indium thallium aluminum antimonide (In₂TlAl₂Sb₅) [Imm2, orthorhombic], at 6 GPa
functional: LDA
remark: without LO-TO splitting
highest zone-center phonon frequency: 353 cm-1

Pb₄GeS₃Se₂ [I4mm, tetragonal]
functional: LDA
remark: without LO-TO splitting
highest zone-center phonon frequency: 236 cm-1

TaCo₂Ni intermetallic [P4/mmm, tetragonal]
functional: MACE-MPA-0 (machine-learned potential)
remark: without LO-TO splitting
highest zone-center phonon frequency: 249 cm-1

GaPSe₄ [P4̄2c, tetragonal]
functional: HSE06+D3
remark: without LO-TO splitting
highest zone-center phonon frequency: 465 cm-1

SrBaLiO₆I [R3, rhombohedral]
functional: PBEsol
remark: without LO-TO splitting
highest zone-center phonon frequency: 701 cm-1

lonsdaleite Si, -0.75% biaxial strain in the (0001) plane
functional: SCC-DFTB (tight binding)
remark: without LO-TO splitting
highest zone-center phonon frequency: 512 cm-1
measured: unstrained Si (4-layer polytype, P63/mmc): highest zone-centre phonon = 516 cm⁻¹ (powder, Raman at room temperature)

LiInSb [P-3m1]
functional: PET-OMat-S (machine-learned potential)
remark: without LO-TO splitting
highest zone-center phonon frequency: 288 cm-1

silver indium telluride (AgInTe₂) [R3̄m, rhombohedral]
functional: PET-OMAD-S (machine-learned potential)
remark: without LO-TO splitting
highest zone-center phonon frequency: 124 cm-1
measured: AgInTe2 (I-42d): highest zone-centre phonon = 168 cm⁻¹ (far-infrared reflectivity)

massicot (PbO), -0.5% biaxial strain in the (100) plane
functional: LDA
remark: without LO-TO splitting
highest zone-center phonon frequency: 424 cm-1

β1-AlCu₃, +1.5% uniaxial strain along [111], other dimensions held
functional: HSE06
remark: without LO-TO splitting
highest zone-center phonon frequency: 278 cm-1

Th₂NAsO [P3m1, trigonal], +1.5% biaxial strain in the (0001) plane
functional: r²SCAN+D3(BJ)-ATM
remark: without LO-TO splitting
highest zone-center phonon frequency: 497 cm-1

MgNi2Al [Fm-3m]
functional: SG4
remark: without LO-TO splitting
highest zone-center phonon frequency: 350 cm-1

In₂ZnGeN₄ [I4̄2m, tetragonal]
functional: HSE06
remark: without LO-TO splitting
highest zone-center phonon frequency: 717 cm-1

GaAl2N3 [P-3m1], +1.2% shear strain between [0001] and [1-100]
functional: PBEsol
remark: without LO-TO splitting
highest zone-center phonon frequency: 763 cm-1

Ge₂N₂O [Cmc2₁, orthorhombic], -0.8% biaxial strain in the (001) plane
functional: PBEsol
remark: without LO-TO splitting
highest zone-center phonon frequency: 883 cm-1

silver oxide (Ag₂O) [Fm3̄m, cubic]
functional: optB88-vdW
remark: without LO-TO splitting
highest zone-center phonon frequency: 107 cm-1
measured: Ag2O (Pn-3m): highest zone-centre phonon = 540 cm⁻¹ (powder, 300 K, far-infrared absorption)

calcium magnesium palladium silicide (CaMgPd₂Si₂) [P3̄m1, trigonal]
functional: GAM
remark: without LO-TO splitting
highest zone-center phonon frequency: 329 cm-1

BaMgSe2 [Cmcm]
functional: SOGGA
remark: without LO-TO splitting
highest zone-center phonon frequency: 319 cm-1

gallium arsenide (GaAs) [P4₂/mnm, tetragonal], +2.4% biaxial strain in the (001) plane
functional: r²SCAN
remark: without LO-TO splitting
highest zone-center phonon frequency: 272 cm-1
measured: unstrained GaAs (F-43m): highest zone-centre phonon = 269 cm⁻¹ (far-infrared ellipsometry)

OsPdAs [F-43m]
functional: SOGGA
remark: without LO-TO splitting
highest zone-center phonon frequency: 253 cm-1

LiSc2NbO6 [R3], +3% biaxial strain in the (0001) plane
functional: PBEsol
remark: without LO-TO splitting
highest zone-center phonon frequency: 695 cm-1

Sc₃Cu₃SeS₅ [P31m, trigonal], on the lattice of Cu3Al3SeS5
functional: PET-OMat-S (machine-learned potential)
remark: without LO-TO splitting
highest zone-center phonon frequency: 424 cm-1

RuPt intermetallic [P4/mmm, tetragonal], +5.4% shear strain between [100] and [001]
functional: PBEsol
remark: without LO-TO splitting
highest zone-center phonon frequency: 229 cm-1

WNb2 [P-1], on the lattice of WMo2
functional: r²SCAN
remark: without LO-TO splitting
highest zone-center phonon frequency: 279 cm-1

chalcopyrite ZnSnN2 [I-42d], at 7.5 GPa
functional: HSE06
remark: without LO-TO splitting
highest zone-center phonon frequency: 720 cm-1

Ru₂LaSi₂N [I4/mmm, tetragonal], +3% uniaxial strain along [110]
functional: r²SCAN
remark: without LO-TO splitting
highest zone-center phonon frequency: 981 cm-1

AuAg₄ intermetallic [I4/m, tetragonal], at 10 GPa
functional: HSE06
remark: without LO-TO splitting
highest zone-center phonon frequency: 175 cm-1

V₄Cr intermetallic [R3̄m, rhombohedral], +2.25% shear strain between [11-20] and [0001]
functional: PBEsol
remark: without LO-TO splitting
highest zone-center phonon frequency: 281 cm-1

MoRu4Co [R3], +0.8% biaxial strain in the (0001) plane
functional: PET-OMat-S (machine-learned potential)
remark: without LO-TO splitting
highest zone-center phonon frequency: 229 cm-1

Ir₂CuZn intermetallic [P4mm, tetragonal], +1.5% uniaxial strain along [100], other dimensions held
functional: r²SCAN
remark: without LO-TO splitting
highest zone-center phonon frequency: 216 cm-1

strontium hafnium selenide (Sr₂HfSe₄) [I4/mmm, tetragonal]
functional: r²SCAN
remark: without LO-TO splitting
highest zone-center phonon frequency: 251 cm-1

B₅N₃PAs [Imm2, orthorhombic], +2.25% shear strain between [001] and [100]
functional: PET-OMAD-S (machine-learned potential)
remark: without LO-TO splitting
highest zone-center phonon frequency: 1009 cm-1